tetragonal Al$_2$TiLaO$_6$ [#121], P = 1.5 GPa by MACE-MPA-0 (machine-learned potential) -> V/N 10.2 Å3/atom
Zr2GeSiO8 [I-4] by vdW-DF-cx -> theoretical band-gap energy 4.02 eV
delafossite RhCuO$_2$ [#166] by GLLB-SC -> m$_h$* (harmonic average over directions) 2.148 mₑ
orthorhombic In$_6$P$_5$As [#21], +2.4% biaxial strain parallel to (001) by GFN1-xTB (tight binding) -> V/N 27.3 Å3/atom
rhombohedral In$_3$AlAs$_3$Bi [#160] by DFT (PBEsol) -> theoretical band-gap energy 0.00 eV
tetragonal CuSi$_2$ [#140] by DFT (r2SCAN) -> electronic DOS in a window of about ±0.2 eV centered on the Fermi energy 0.390 states/eV per atom
monoclinic CoBiO$_2$F$_2$ [#15] by PBE+U -> total magnetic moment per atom 0.00 μB/atom
IrCoCl$_6$, 2D sheet, in-plane ε$_{xx}$ = ε$_{yy}$ = +2.25% by DFT-LDA -> theoretical minimum direct energy gap 1.011 eV
cubic TiAgK$_2$F$_6$ [#225] by r²SCAN+rVV10 (remark: doubtful: the average over energy may be far from the value at the Fermi level itself, and can even change the other way) -> electronic DOS in a window of about ±0.2 eV centered on the Fermi energy 1.017 states/eV per atom
monoclinic BiBr [#12] by rev-vdW-DF2 -> m$_h$* (harmonic average over directions) 0.429 mₑ
rhombohedral AlLaO$_3$ by DFT (PBE) -> G$_{Hill}$ 62.88 GPa, isotropic Young's modulus in the Voigt–Reuss–Hill (VRH) scheme 169.0 GPa, C11 288.7 GPa, C12 163.9 GPa, C13 85.16 GPa; vs experiment: C11 337 GPa (Brillouin scattering and ultrasound), C12 151 GPa (Brillouin scattering and ultrasound), C13 93 GPa (Brillouin scattering and ultrasound)
hexagonal PdNi [#187] by DFT (PBEsol) -> electronic DOS in a window of about ±0.2 eV centered on the Fermi energy 1.950 states/eV per atom, average Fermi velocity 2.187 10⁵ m/s, electron spin polarization in an energy window around E$_F$ -80.91 %, highest spin moment of any atom 0.794 μB
trigonal Al$_2$NP [#156] by DFT-LDA (remark: without LO-TO splitting) -> maximum zone-center phonon frequency (no LO-TO splitting) 652 cm⁻¹
wurtzite GaP, ε_[11$\bar{2}$0] = +2.4%, uniaxial by DFT (PBE) -> V/N 21.6 Å3/atom; vs experiment: unstrained GaP (F-43m): volume 20.24 Å³/atom (diffraction)
rhombohedral CoMo [#166], -0.75% biaxial strain parallel to (0001) by DFT (PBE) -> lattice parameter along the a axis 2.653 Å, unit-cell edge length c 13.03 Å, ρ 9.710 g/cm^3, average nearest-neighbor distance ⟨d$_{NN}$⟩ 2.653 Å, minimum first-shell distance around Mo 2.653 Å, distance from Mo to its farthest first-shell neighbor 2.658 Å
rhombohedral AlScO$_3$ [#155], -1% biaxial strain parallel to (0001) by DFT (PBE) -> lattice strain Δd/d$_0$ of the (0001) planes 0.764 %